Computed values

| crystal | symmetry | system | method | result | lab value |
|---|---|---|---|---|---|
| C1 Ge1 S1 Zn1 | Pmm2, No. 25 | - | HSE06+D3(BJ) | calculated min. direct gap 1.796 eV | - |
| Ni6 Sb1 Te2 | I4mm, No. 107 | +2% (110) biaxial strain, out-of-plane dimension fixed | PBEsol | DOS near E<sub>F</sub> (about ±0.2 eV) 0.736 states/eV per atom | - |
| Co3 Li2 Ni1 O8 | R3m, No. 160 | external pressure of 1.5 GPa | PBE | ΔV/V -1.099 % | - |
| zincblende InN | - | - | MACE-MPA-0 (machine-learned potential) | V/N 16.2 Å^3/atom | InN (P63mc): volume = 15.39 Å³/atom (diffraction) |
| Ni1 Pd1 | R-3m, No. 166 | - | PBEsol | DOS near E<sub>F</sub> (about ±0.2 eV) 1.679 states/eV per atom; Fermi velocity averaged over the Fermi surface 2.806 10⁵ m/s; spin polarization around the Fermi energy -78.81 %; largest atomic spin magnetic moment 0.858 μB | - |
| N3 O4 Sc3 Si2 | I-4m2, No. 119 | external pressure of 5 GPa | r2SCAN | V/N 9.3 Å^3/atom | - |
| C4 S1 Se1 Te2 Tl8 | R3m, No. 160 | -2% (11-20) biaxial strain | PBEsol | a-axis lattice constant 3.978 Å; c-axis lattice parameter 83.88 Å; crystal density 8.722 g/cm³; average distance from each atom to its closest neighbor 2.386 Å; smallest first-neighbour distance of sulfur 2.621 Å; longest S bond length in the first coordination shell 2.754 Å | - |
| Co1 Ni3 Si8 | C2/m, No. 12 | - | vdW-DF-C09 | calculated band gap 0.00 eV | - |
| rutile SnO<sub>2</sub> | - | [001] axis strained uniaxially by +0.8% | rigid-ion Morse (force field) | V/N 12.0 Å^3/atom | unstrained SnO2 (P42/mnm): volume = 11.91 Å³/atom (diffraction) |
| GaNbC2 | P63mc | - | PBE | C<sub>13</sub> 85.64 GPa; C<sub>33</sub> 253.4 GPa; C<sub>44</sub> 38.11 GPa; ν<sub>H</sub> 0.332; longitudinal sound velocity v<sub>l</sub> (polycrystalline) 6.400 km/s; v<sub>t</sub> (polycrystal) 3.213 km/s | - |
| Al2 As2 Ga1 P1 | I-4m2, No. 119 | - | PET-MAD-S 1.6 (machine-learned potential) | V/N 22.1 Å^3/atom | - |
| C2 Ge4 Si5 Sn1 | Cm, No. 8 | [100] axis strained uniaxially by +2.4% | SCAN | V/N 18.4 Å^3/atom | - |